LaYPd2Ga2 [P-3m1] by HSE06 → density of states within about 0.2 eV of the Fermi level 0.631 states/eV per atom
BaAlGaSe4 [Ama2], +3% uniaxial strain along [001] by PET-OMat-S+D3(BJ) (machine-learned potential) → energy relative to the unstrained cell 5.255 meV/atom, uniaxial stress, positive in tension 1.986 GPa
Be2Sn2P3As [C2, no. 5], under biaxial strain of +2.4% in the (001) plane, other dimensions fixed by r²SCAN → lowest optical phonon at the zone centre (negative if imaginary) 101.0 cm⁻¹
BaCaLa2Au [P4/mmm, no. 123] by optB88-vdW → energy of formation -0.2 eV/atom
Sc2YN3 [P21/m, no. 11] by r²SCAN+rVV10 → hole mass (harmonic mean over directions) 0.359 m_e
Sb2AlNAs2 [P3m1, no. 156] by PET-OMAD-S (machine-learned potential) (remark: without LO-TO splitting) → top optical phonon 387 cm-1
trigonal cesium antimony chloride [P-3m1, no. 164], lattice fixed to that of Cs3As2Cl9 by MS-PBEl → calculated smallest direct gap 2.588 eV; vs measured: unstrained Cs3Sb2Cl9 (orthorhombic beta phase, Pnma): optical gap 2.98 eV (UV-vis diffuse reflectance)
SnTiSiGeO7 [P1] by PBEsol → lowest optical phonon at the zone centre (negative if imaginary) 84.66 cm⁻¹, mean electronic relative permittivity 5.522, long-wavelength refractive index (mean over directions) 2.350
YRhPO [P4/nmm] by HSE06 → calculated band gap 0.0 eV
SnSi6C [P-42m], +1.2% biaxial strain in the (001) plane by PBEsol → volume 19 Å³/atom
NaAg4Br5 [I4/mmm, no. 139], (001)-plane biaxial strain: +0.8% by vdW-DF-C09 → volume 23 Å³/atom
GaIn2P3 [Imm2] by PBEsol → density 4.619 g/cm³, mean distance to the nearest neighbour 2.420 Å, lattice constant a 4.043 Å, lattice constant b 12.15 Å, lattice constant c 5.743 Å, mean distance from the In site to its 4 nearest neighbours 2.536 Å
BaCu2O2 [I41/amd, no. 141], strained +3% in shear between [100] and [001] by HSE06 (remark: without LO-TO splitting) → top optical phonon 608 cm-1
HfZrTiSeS5 [Cm] by r²SCAN → calculated band gap 0.6 eV
WNi2 [Cmcm, no. 63] by LDA → energy of formation -0.1 eV/atom
K4SnGeSe2Te2 [Pm, no. 6] by PBEsol → mean electron mass 0.34 m_e
MgZnCd2S2Se2 [Pm, no. 6] by LDA → energy of formation -0.8 eV/atom
BaAuIn2Si [I4mm, no. 107] by PBEsol → phonon-limited resistivity at 300 K 23 μΩ cm
BeZn4SSe4 [R3m, no. 160] by PBEsol → calculated band gap 1.6 eV
Hf2VAu [P4/mmm, no. 123] by LDA (VWN) → mean Fermi velocity 3.170 10⁵ m/s
titanium dioxide [Pna21, no. 33], [010] axis strained by +2%, remaining dimensions unchanged by r²SCAN (remark: without LO-TO splitting) → top optical phonon 980 cm-1; vs measured: unstrained TiO2 (rutile, P42/mnm): highest zone-centre phonon 826 cm⁻¹ (single crystal, B2g mode)
Zr2AuAg [Pmm2, no. 25] by HSE12s+SOC → calculated band gap 0.0 eV
Ca3SbIBr2 [P4/mmm, no. 123] by SevenNet-0 (machine-learned potential) → energy of formation -1.7 eV/atom
BaRaZrSnO6 [F-43m, no. 216] by LAK → calculated band gap 4.6 eV